First-principles data

1. Ca$_{6}$ZrSe$_{8}$ (space group Fm-3m), neutral Se vacancy (V$_\text{Se}$) (6-fold site), 30-atom cell, μ$_{i}$ = μ$_{i}$(pure element): SevenNet-0 (machine-learned potential) formation energy 3.19 eV
2. Ni$_{9}$ZnSi$_{2}$ (space group P4/mmm), neutral Zn vacancy (V$_\text{Zn}$), 48-atom host supercell: r²SCAN DOS within ~0.4 eV of E$_{F}$ 0.684 states/eV per atom, spin polarization around the Fermi energy -44.35 %, total spin magnetic moment of the cell 10.29 μ_B, maximum atom-resolved spin moment 0.574 μ_B
3. Na$_{6}$S$_{2}$O$_{9}$ (space group I4/mmm), O-site N (N$_\text{O}$) (6-fold site), 1 out of 18: mTASK power reflection coefficient at 589 nm 2.791 %, n at 589 nm 1.401, absorption index k at 589 nm 0.000, n at 193 nm 1.492, absorption index k at 193 nm 0.016
4. Pt$_{6}$Cu$_{5}$ (space group P1), Cu-site Zn (Zn$_\text{Cu}$) (site 4 of 5), 1 out of 15: r²SCAN substitution energy -0.83 eV
5. KAgF$_{3}$ (space group Pm-3m): LDA volume per atom 15.3 Å^3/atom [experiment: KAgF3 (Cmmm): volume 16.10 Å³/atom (diffraction)]
6. HfPd$_{5}$Cu$_{2}$ (space group C2/m), neutral Hf vacancy (V$_\text{Hf}$), 32-atom cell, μ$_{i}$ = μ$_{i}$(pure element): optPBE-vdW (remark: doubtful: it includes the strain energy of another functional's geometry) formation energy 4.54 eV
7. NbZn$_{2}$Ga (space group P4/mmm), neutral Nb-on-Ga antisite defect (Nb$_\text{Ga}$), 32-atom host supercell: r²SCAN DOS within ~0.4 eV of E$_{F}$ 0.280 states/eV per atom
8. Mg$_{15}$Sc (space group P-6m2), neutral interstitial H (H$_\text{i}$), 48-atom host supercell: HSE12s DOS within ~0.4 eV of E$_{F}$ 0.407 states/eV per atom
9. (100) Ba$_{2}$TiSe$_{4}$ surface (space group I4/mmm), 4.9 Å thick: PET-OMat-S (machine-learned potential) surface energy σ 0.23 J/m2
10. Mg$_{5}$AgSn$_{4}$ (space group P4/mmm), neutral Mg-on-Sn antisite defect (Mg$_\text{Sn}$) (site 1 of 2), 40-atom host supercell: r²SCAN DOS within ~0.4 eV of E$_{F}$ 0.383 states/eV per atom
11. CsPbBiCl6 (space group P312), neutral Cl interstitial, 27-atom cell: LDA (remark: doubtful) total spin magnetic moment of the cell 0.000 μ_B, maximum atom-resolved spin moment 0.000 μ_B
12. (11-20) Mg$_{4}$PtSi$_{2}$ surface (space group R-3m), 4.4 Å thick: PBEsol surface energy σ 0.92 J/m2
13. Ba$_{2}$Ga$_{3}$Sn (space group Pmm2), Sn-site Sb (Sb$_\text{Sn}$), 1 out of 4: PBEsol substitution energy -0.28 eV
14. NaAlH$_{4}$ (space group I4$_{1}$/a): PBEsol volume per atom 10.9 Å^3/atom [experiment: volume 11.92 Å³/atom (diffraction)]
15. Si4C3Ge (space group Pmn21), (100) surface, 8.0 Å film: LDA ionization energy 5.02 eV
16. Ta$_{6}$Nb$_{6}$PdPt$_{3}$ (space group R3): MACE-MPA-0 (machine-learned potential) B$_{0}$ 220 GPa
17. stannite Cu2HgSnTe4, Se-for-Hg substitution (SeHg), substitution level 1/4: r2SCAN+rVV10 substitution energy 1.48 eV
18. Ba$_{2}$SrTaO$_{6}$ (space group C2/m): r²SCAN shortest interatomic contact 1.990 Å
19. ScZn2 (space group P-62m), Mg substituting for Sc, 1 in 9: r²SCAN DOS within ~0.4 eV of E$_{F}$ 0.468 states/eV per atom
20. wurtzite-kesterite Ag$_{2}$ZnSiS$_{4}$, Zn-site In (In$_\text{Zn}$), 1 out of 4: PBE0-1/3 calculated widest DOS gap near the Fermi level E$_{F}$ 1.734 eV, calculated ε(lowest unoccupied) − ε(highest occupied) 1.662 eV, total spin magnetic moment of the cell 1 μ_B, maximum atom-resolved spin moment 0.251 μ_B [experiment: undoped Ag2ZnSiS4 (monoclinic, Pc): band gap 3.28 eV (direct)]
21. Ge$_{5}$Si$_{4}$C (space group Imm2), Si-site Ga (Ga$_\text{Si}$) (site 1 of 4), 1 out of 20: HSE06 (remark: doubtful: it includes the strain energy of another functional's geometry) substitution energy 0.15 eV
22. Rb$_{2}$LiCrBr$_{6}$ (space group P-3m1): HSE06 heat of formation -1.61 eV per atom
23. Pt$_{2}$Cu$_{3}$ (space group Pm), neutral Pt-on-Cu antisite defect (Pt$_\text{Cu}$) (site 1 of 6), copper-rich, 30 atoms/cell: HSE06 (remark: doubtful: it includes the strain energy of another functional's geometry) formation energy 0.36 eV
24. YRuP (space group P-62m), Ru-site Au (Au$_\text{Ru}$), 1 out of 9: LDA (remark: doubtful: it includes the strain energy of another functional's geometry) substitution energy 0.76 eV